Experiment gives ZrO2 (P42/nmc) a band gap of 5.8 eV (tetragonal).
Task: estimate the HSEsol result for t-zirconia.
Answer: computed band gap 5.63 eV

Q: What does HSE06@PBE give for the (11-20) surface plane of lanthanum silver oxide LaAgO$_{2}$ (R-3m) (5.7 Å film)?
A: The computed band gap is 3.47 eV.

In experiments on PbSeO3 (P21/m), the band gap is 3.17 eV.
Q: What does HSE06@PBE give for PbSeO3 (P21/m)?
A: The computed band gap is 3.94 eV.

Task: estimate the HSE06@PBE result for WTeSe (C2/m).
Answer: computed band gap 1.15 eV

Task: estimate the DFT (PBE) result for the (100) surface of TiRuO4 (P-421m) (7.0 Å film).
Answer: computed band gap 0.00 eV

Task: estimate the r²SCAN+rVV10 result for BiSbTe$_{3}$ (R3m).
Answer: computed band gap 0.49 eV

Experiment gives bulk Mo3InSe3 (P63/m) a band gap of 0 eV (a metal, no gap).
Task: estimate the TPSS result for the (10-10) surface of Mo3InSe3 (P63/m) (15.2 Å film).
Answer: computed band gap 0.00 eV

Task: estimate the DFT (PBEsol) result for the (100) surface plane of rutile osmium dioxide (8.9 Å film).
Answer: computed band gap 0.00 eV

Measurements on GeO2 (rutile, P42/mnm) find a band gap of 4.68 eV (10 K, optical absorption).
Q: What does HSE06 hybrid DFT give for β-quartz germanium dioxide (P6$_{2}$22)?
A: The computed band gap is 5.25 eV.

Q: What does HSE06@PBE give for Al$_{8}$Sb$_{3}$As$_{3}$Bi$_{2}$ (Fmm2)?
A: The computed band gap is 1.09 eV.

Measurements on Bi2Se3 (tetradymite-type layered, R-3m) find an optical gap of 0.82 eV (few layers, film, 2 layers, optical absorption).
Q: What does DFT-LDA give for a two-dimensional structure of α-bismuth selenide (2 layers)?
A: The computed band gap is 0.43 eV.

Task: estimate the PBE0@PBE result for HfZrO4 (Cmmm).
Answer: computed band gap 6.42 eV